[DFT-PBE] fcc cobalt: cell volume per atom = 10.9 Å³/atom [experiment: volume 11.13 Å³/atom (diffraction)]
[DFT-PBEsol] In₄GaAlN₆ [Cm, #8]: cell volume per atom = 13.7 Å³/atom
[PET-MAD-S 1.6 (machine-learned potential)] PbCd2SSe2 [P-3m1], +3.6% biaxial strain in the (0001) plane: cell volume per atom = 24.9 Å³/atom
[PET-OMat-S (machine-learned potential)] MnP-type NiSi [Pnma]: cell volume per atom = 12.1 Å³/atom [experiment: volume 12.09 Å³/atom (diffraction)]
[DFT-PBE] Ni₄ZnO₅ [Immm, #71], +1% biaxial strain in the (001) plane: cell volume per atom = 9.7 Å³/atom
[DFT-PBEsol] ordered Ge₀.₅Si₂.₅N₄ [I-4, #82], -1% uniaxial strain along [110]: cell volume per atom = 9.8 Å³/atom
[SevenNet-l3i5+D3(BJ) (machine-learned potential)] MgHgZnTe3 [Imm2]: cell volume per atom = 32.1 Å³/atom
[MACE-MPA-0 (machine-learned potential)] Rb2Sr8Si3S5 [Fmm2]: cell volume per atom = 30.6 Å³/atom
[DFT-PBE] CrAl9Sn3Si5 [P-62m]: cell volume per atom = 18.2 Å³/atom
[DFT-PBE] MnSbSe₂I [C2/m, #12], +3% biaxial strain in the (001) plane: cell volume per atom = 29.1 Å³/atom [experiment: unstrained MnSbSe2I (C2/m): volume 27.15 Å³/atom (153 K, diffraction)]
[DFT (LDA)] ordered Sn₀.₁₂₅Si₀.₈₇₅ [P-43m, #215]: cell volume per atom = 21.2 Å³/atom
[MACE-MPA-0 (machine-learned potential)] ordered W₀.₅Mo₀.₅Ge₀.₇₅Si₁.₂₅ [Pm, #6]: cell volume per atom = 14.2 Å³/atom
[PET-OMat-S (machine-learned potential)] Cr6GaPb [Pm-3]: cell volume per atom = 13.3 Å³/atom
[Tersoff (force field)] SiO₂ (silicon dioxide) [P6₃22, #182], +0.75% biaxial strain in the (11-20) plane: cell volume per atom = 16.5 Å³/atom [experiment: unstrained SiO2 (P3221): volume 12.58 Å³/atom (298 K, diffraction)]
[DFT-PBE] Cd3Tl [R-3m]: cell volume per atom = 25.1 Å³/atom
[PET-MAD-S 1.6+D3(BJ) (machine-learned potential)] ordered As₂S₂Te₀.₅Se₀.₅ [Imm2, #44], +3% uniaxial strain along [100]: cell volume per atom = 28.9 Å³/atom